Q: What does PBE+U give for cubic BTO (space group Pm-3m)?
A: The cell volume per atom is 13 Å^3/atom.
Experimentally, it has a volume of 12.87 Å³/atom (diffraction).

Task: estimate the HSE06@PBE result for AlGaN2 (space group P4/mmm) (-0.5% uniaxial strain along [110]).
Answer: computed direct gap E_g,dir 3.466 eV

Q: What does rev-vdW-DF2 give for hexagonal TaCdSe2 (space group P-6m2) (remark: without LO-TO splitting)?
A: The highest optical phonon frequency at Γ is 272 cm⁻¹.

Task: estimate the DFT (PBE) result for WMoO6 (space group P4/n).
Answer: lowest Γ-point phonon frequency excluding acoustic modes (imaginary reported as negative) -204.5 cm⁻¹

Task: estimate the rigid-ion Morse (force field) result for monoclinic MgZnTi2O6 (space group Cm) (remark: doubtful: it relaxed to a cell whose proportions differ from the given one's by over 8%).
Answer: Voigt–Reuss–Hill shear modulus 53.87 GPa, modulus of elasticity (Hill average) 136.4 GPa, Poisson's ratio (Voigt–Reuss–Hill average) 0.266, longitudinal sound velocity v_l (polycrystalline) 6.422 km s⁻¹, polycrystalline transverse sound velocity 3.624 km s⁻¹ and elastic-constant Debye temperature T_D 533.4 K

Task: estimate the SevenNet-0 (machine-learned potential) result for monoclinic Zr2TiN3 (space group P21/m) (under biaxial strain of +1% in the (010) plane).
Answer: cell volume per atom 12 Å^3/atom

Task: estimate the DFT (PBEsol) result for NaLaSn2O6 (space group P4/mmm) (remark: doubtful).
Answer: m_h* (harmonic average over directions) 1.971 m0

Q: What does PET-OMat-S (machine-learned potential) give for rhombohedral Zr2Nb3C2N3 (space group R3m) (under biaxial strain of -1% in the (11-20) plane)?
A: The strain-induced change in total energy is 3.461 meV per atom and the mean biaxial stress (tension positive) is -4.810 GPa.

Q: What does DFT (PBE) give for ZrRuN (space group Pmn21)?
A: The cell volume per atom is 14 Å^3/atom.

Q: What does DFT (PBEsol) give for rhombohedral CsPt2Se3 (space group R-3m) (at 6 gigapascals)?
A: The cell volume per atom is 24 Å^3/atom.

Task: estimate the optB86b-vdW result for tetragonal strontium magnesium molybdate (space group I4/m) (uniaxially strained by +2.4% along [100]).
Answer: computed direct gap E_g,dir 2.254 eV
Measurements on unstrained Sr2MgMoO6 (I4/m) find a band gap of 2.7 eV (powder, diffuse reflectance).

Q: What does DFT (PBEsol) give for orthorhombic lanthanum orthoferrite (space group Pnma) (under biaxial strain of +1.5% in the (010) plane)?
A: The cell volume per atom is 11 Å^3/atom.
In the lab, unstrained LaFeO3 (Pnma) shows a volume of 12.11 Å³/atom (diffraction).

Q: What does DFT (PBEsol) give for BaZrGe2 (space group Pmn21) (+1% uniaxial strain along [010])?
A: The mean density of states in a window of roughly ±0.2 eV centred on E_F is 0.598 states/eV per atom, the strain-induced change in total energy is 0.576 meV per atom and the uniaxial stress (+ tensile, − compressive) is 0.857 GPa.

Q: What does rev-vdW-DF2 give for hexagonal SnMoS4 (space group P-6m2) (remark: doubtful: the cell is unstable against strain in DFT)?
A: The stiffness matrix element C11 is 178.1 GPa, the stiffness matrix element C12 is 56.63 GPa, the stiffness matrix element C13 is 9.87 GPa, the stiffness matrix element C33 is 44.60 GPa and the stiffness matrix element C44 is -44.41 GPa.

Q: What does LDA+SOC give for bct tin (space group I4/mmm)?
A: The bulk modulus K is 58 GPa.
Measurements on Sn (I4/mmm) find a bulk modulus of 56.65 GPa (body-centered tetragonal, high-pressure phase, extrapolated to zero pressure, diamond anvil XRD).

Q: What does DFT (PBE) give for rhombohedral caesium oxide (space group R-3m) (uniaxially strained by +3% along [1-100])?
A: The unit-cell edge length c is 22.29 Å, the mass per unit volume is 3.920 g cm⁻³, the mean NN distance is 2.879 Å, the shortest O–neighbor distance in the first coordination shell is 2.879 Å, the maximum first-shell bond length around oxygen is 2.963 Å and the average transverse strain is -0.770 %.
Experimentally, unstrained Cs2O (R-3m) has a density of 4.68 g/cm³. Experimentally, unstrained Cs2O (anti-CdCl2 type, R-3m) has a = 4.256, c = 18.99 Å (single crystal, single-crystal X-ray diffraction).

Task: estimate the DFT (PBE) result for orthorhombic KCu2VSe4 (space group Ama2) (under biaxial strain of -3% in the (100) plane).
Answer: computed direct gap E_g,dir 0.903 eV

Task: estimate the PW91 result for PbTaCSn (space group P3m1).
Answer: formation enthalpy 0.7 eV atom⁻¹

Task: estimate the PBE+D3(BJ) result for tetragonal MgSnO2 (space group P4mm) (with the lattice vectors of CdSnO2).
Answer: conduction-band effective mass 0.52 m0

Task: estimate the r2SCAN meta-GGA result for monoclinic Pt3PdGe2Si2 (space group Pm) (uniaxially strained by +0.8% along [001]).
Answer: cell volume per atom 16 Å^3/atom

Q: What does revTPSS give for hexagonal TaNbTiN3 (space group P-6m2) (uniaxially strained by -1% along [11-20])?
A: The cell volume per atom is 10 Å^3/atom.

Task: estimate the DFT (PBEsol) result for orthorhombic NaCdSb (space group Pnma) (under biaxial strain of +2.4% in the (100) plane).
Answer: strain-induced change in total energy 7.159 meV per atom and mean biaxial stress (tension positive) 1.737 GPa

Q: What does PBE0@PBE give for tetragonal LiAgClBr (space group P4/mmm)?
A: The computed energy band gap is 3.3 eV.

Task: estimate the GW (G0W0@PBEsol) result for zinc-blende AlP (space group F-43m).
Answer: computed direct gap E_g,dir 4.112 eV
In experiments on it, the smallest direct gap is 3.63 eV (zincblende, at zone centre, extrapolated to 0 K).

Task: estimate the optB88-vdW result for YSc2In2N5 (space group Imm2) (-2% biaxial strain in the (001) plane).
Answer: computed energy band gap 0.8 eV

Task: estimate the r2SCAN meta-GGA result for tetragonal Li4AgI5 (space group I4/mmm).
Answer: m_h* (harmonic average over directions) 0.493 m0

Q: What does MS2 give for trigonal Cu4S3Se (space group P3m1) (remark: doubtful: it includes the strain energy of another functional's geometry)?
A: The formation enthalpy is -0.1 eV atom⁻¹.

Q: What does optB88-vdW give for Mg2Zn2S3Se (space group Amm2) (-2% biaxial strain in the (100) plane)?
A: The computed direct gap E_g,dir is 2.272 eV.

Q: What does DFT (PBEsol) give for L12 ScIr3 (space group Pm-3m) (on the lattice of ScPt3)?
A: The lowest Γ-point phonon frequency excluding acoustic modes (imaginary reported as negative) is 112.1 cm⁻¹.

Task: estimate the DFT (PBEsol) result for tetragonal Mg2MnFeO6 (space group P4/mmm).
Answer: cell volume per atom 10 Å^3/atom

Task: estimate the vdW-DF-cx result for In2SeS (space group P-6m2) (+3% biaxial strain in the (0001) plane) (remark: without LO-TO splitting).
Answer: highest optical phonon frequency at Γ 259 cm⁻¹

Task: estimate the r2SCAN+rVV10 result for open-framework silicon (Si24) (space group Cmcm) (remark: doubtful).
Answer: Voigt–Reuss–Hill shear modulus 51.43 GPa, modulus of elasticity (Hill average) 128.6 GPa, Poisson's ratio (Voigt–Reuss–Hill average) 0.250, empirically estimated Vickers hardness 7.767 GPa, longitudinal sound velocity v_l (polycrystalline) 8.455 km s⁻¹ and polycrystalline transverse sound velocity 4.879 km s⁻¹
As measured, Si (Fd-3m) has a shear modulus of 63.7 GPa (300 K), a longitudinal speed of sound of 9.05 km/s and a transverse speed of sound of 5.4 km/s. As measured, Si (cubic, Fd-3m) has a Knoop hardness of 1150 kgf/mm² (298 K). As measured, Si (diamond, Fd-3m) has a Poisson's ratio of 0.27 (single crystal, 300 K). As measured, Si (phase not stated) has a Young's modulus of 170 GPa (polycrystal, 298 K, polysilicon, uncertainty 10 GPa).